InAl4Sb5 (I-4m2) by EV93 -> average electronic part of the relative permittivity 11.44, n_avg (long-wavelength limit, mean over directions) 3.383
Zn3Be2S2Te3 (R3m, No. 160) by GGA-PBEsol (remark: doubtful) -> average electronic part of the relative permittivity 7.541, n_avg (long-wavelength limit, mean over directions) 2.746
Mg3Ge2CN6 (C2/m, No. 12) by GGA-PBEsol (remark: doubtful: it relaxed to a cell whose proportions differ from the given one's by over 8%) -> average electronic part of the relative permittivity 5.553, n_avg (long-wavelength limit, mean over directions) 2.357
strontium aluminum niobate (Fm-3m, No. 225), (110)-plane biaxial strain: +1% by r²SCAN -> average electronic part of the relative permittivity 4.237, n_avg (long-wavelength limit, mean over directions) 2.058
LiK2CsCl4 (Cmmm, No. 65) by r²SCAN -> average electronic part of the relative permittivity 2.433, n_avg (long-wavelength limit, mean over directions) 1.560
HfRbCsCl6 (F-43m, No. 216) by r²SCAN -> average electronic part of the relative permittivity 2.756, n_avg (long-wavelength limit, mean over directions) 1.660, birefringence Δn (ne − no) 0.000
RhRbTe2 (R-3m, No. 166) by GGA-PBEsol (remark: doubtful) -> average electronic part of the relative permittivity 16.85, n_avg (long-wavelength limit, mean over directions) 4.104
Y2H2SOSe2 (Pm) by AM05 -> average electronic part of the relative permittivity 6.122, n_avg (long-wavelength limit, mean over directions) 2.474
AlHgZnKS4 (C2, No. 5) by GGA-PBEsol -> average electronic part of the relative permittivity 5.866, n_avg (long-wavelength limit, mean over directions) 2.422
M'-LuTaO4 (P2/c) by GGA-PBEsol -> average electronic part of the relative permittivity 4.807, n_avg (long-wavelength limit, mean over directions) 2.192; vs observed: electronic permittivity = 4.18 (M'-type fergusonite, P2/a, ceramic, 300 K, infrared reflectivity fit)
AlInMgSeS3 (P1, No. 1) by r²SCAN -> average electronic part of the relative permittivity 4.678, n_avg (long-wavelength limit, mean over directions) 2.163
AgYCaSrSe4 (P2/m, No. 10), (001)-plane biaxial strain: -0.8% by GGA-PBEsol (remark: doubtful) -> average electronic part of the relative permittivity 7.354, n_avg (long-wavelength limit, mean over directions) 2.712